α-Ge<sub>3</sub>N<sub>4</sub> (at p = 8 GPa) was studied in PET-MAD-S 1.6 (machine-learned potential) (remark: without LO-TO splitting), where its highest-frequency Γ mode without LO–TO splitting equals 936 cm^-1. Experimentally, Ge3N4 (Fd-3m) at ambient pressure has a highest zone-centre phonon of 854 cm⁻¹ (polycrystal, Raman). Within PET-OMAD-S (machine-learned potential), ordered In<sub>0.5</sub>Ga<sub>0.25</sub>Al<sub>0.25</sub>Sb in Pmm2, orthorhombic (remark: without LO-TO splitting) is found to have a highest-frequency Γ mode without LO–TO splitting of 296 cm^-1. Within PET-MAD-S 1.6 (machine-learned potential), KScO2 in R-3m (-1.5% uniaxial strain along [1-100]) (remark: without LO-TO splitting) is found to have a highest-frequency Γ mode without LO–TO splitting of 522 cm^-1. Within r2SCAN meta-GGA, 4H-GeC (+2% biaxial strain in (0001), no Poisson relaxation) (remark: without LO-TO splitting) is found to have a highest-frequency Γ mode without LO–TO splitting of 763 cm^-1.